Q: What does PBE give for TiNbCSi (R3m)?
A: The formation energy is -0.6 eV per atom.

Q: What does TPSS give for ordered Mg₀.₅Zn₀.₅O (Cmmm, No. 65) (remark: doubtful: it includes the strain energy of another functional's geometry)?
A: The formation energy is -2.0 eV per atom.

Q: What does LDA give for Hf₂PbBaO₆ (Pmm2, No. 25)?
A: The formation energy is -3.4 eV per atom.

Q: What does PBE give for Cd₈Cr₄Lu (I4/mmm, No. 139)?
A: The formation energy is 0.2 eV per atom.

Task: estimate the PET-OMat-S (machine-learned potential) result for Ga₄Pt (Fmmm, No. 69) (remark: doubtful: it relaxed to a cell whose proportions differ from the given one's by over 8%).
Answer: formation energy -0.3 eV per atom

When CaTiO3 (α) is measured, the formation enthalpy is -1658.5 kJ/mol (298 K).
Q: What does MACE-MPA-0 (machine-learned potential) give for cubic CaTiO3 (Pm-3m)?
A: The formation energy is -3.2 eV per atom.

Measurements on Bi2Se3 (R-3m) find a formation enthalpy of -0.294 eV/atom (298 K, free-energy function of solid estimated, Knudsen effusion).
Task: estimate the LDA result for paraguanajuatite (bismuth selenide).
Answer: formation energy -0.3 eV per atom

Task: estimate the LDA result for MgCdHg3Se5 (Imm2).
Answer: formation energy -0.5 eV per atom

Q: What does LDA give for ordered Sn₀.₂₅Ge₀.₅Si₀.₂₅ (Cm, No. 8) (Cm atomic arrangement with 62% mixed pairs)?
A: The formation energy is 0.1 eV per atom.

Task: estimate the PET-MAD-S 1.6 (machine-learned potential) result for NbMoCN (P3m1).
Answer: formation energy -0.5 eV per atom

Q: What does PBE give for AgCoTb₄ (F4̄3m, No. 216)?
A: The formation energy is -0.2 eV per atom.

Task: estimate the PBE+D3(BJ) result for Re2S3Se (P-3m1).
Answer: formation energy -0.3 eV per atom

Q: What does SevenNet-l3i5 (machine-learned potential) give for PtSn2 (P31m)?
A: The formation energy is -0.4 eV per atom.

Q: What does PBE give for K6CdTe4 (P63mc)?
A: The formation energy is -1.0 eV per atom.

Task: estimate the PBEsol result for VIn₂CS (P6̄m2, No. 187).
Answer: formation energy 0.2 eV per atom

Task: estimate the PBE result for ordered Cd₀.₅Zn₀.₅S (P4̄m2, No. 115) (remark: doubtful: it includes the strain energy of another functional's geometry).
Answer: formation energy -0.7 eV per atom

Q: What does PBE give for Ag2InGaO4 (P2/m)?
A: The formation energy is -1.1 eV per atom.

Task: estimate the PBEsol result for InGaNAs (Pmm2).
Answer: formation energy 0.0 eV per atom

Task: estimate the PBE+D3(BJ) result for AlGaAs2 (F-43m) (remark: doubtful: it includes the strain energy of another functional's geometry).
Answer: formation energy -0.4 eV per atom

Task: estimate the PBEsol result for Ca2CrNiO6 (P4/mmm).
Answer: formation energy -2.1 eV per atom

Experimentally, AgZn (Pm-3m) has a formation enthalpy of -13 kJ/mol.
Task: estimate the SevenNet-0 (machine-learned potential) result for β′-AgZn (Pm3̄m, No. 221).
Answer: formation energy -0.1 eV per atom

Q: What does PBEsol give for Ga₂InSbAs₂ (P3m1, No. 156)?
A: The formation energy is -0.2 eV per atom.

Task: estimate the revTPSS result for PtPdSbAs (P3m1, No. 156) (remark: doubtful: it includes the strain energy of another functional's geometry).
Answer: formation energy -0.3 eV per atom

Q: What does LAK give for TiSnPb₂O₆ (Pmm2, No. 25) (remark: doubtful: it includes the strain energy of another functional's geometry)?
A: The formation energy is -2.2 eV per atom.

Task: estimate the r2SCAN result for Mg₇Li (P6̄m2, No. 187) (remark: doubtful: it includes the strain energy of another functional's geometry).
Answer: formation energy 0.0 eV per atom

Q: What does PET-OMAD-S (machine-learned potential) give for K2Pd3Se4 (Fddd)?
A: The formation energy is -0.7 eV per atom.

Q: What does PBE+D3(BJ) give for MoVS2Se2 (P3m1)?
A: The formation energy is -0.8 eV per atom.

Task: estimate the SevenNet-0 (machine-learned potential) result for ZrGe₂SiO₈ (C2, No. 5) (C2 atomic arrangement with 50% mixed pairs).
Answer: formation energy -2.3 eV per atom

Q: What does PBE+U give for MnCaCO₅ (Cm, No. 8)?
A: The formation energy is -2.2 eV per atom.

Q: What does PBE+U give for EuTiB3 (P21/m)?
A: The formation energy is -0.4 eV per atom.

Q: What does PBE give for SnMgSSe (R3m, No. 160)?
A: The formation energy is -0.8 eV per atom.

Q: What does SCAN give for Ge₂Au₂Te₅ (P3̄m1, No. 164) (remark: doubtful: it includes the strain energy of another functional's geometry)?
A: The formation energy is -0.1 eV per atom.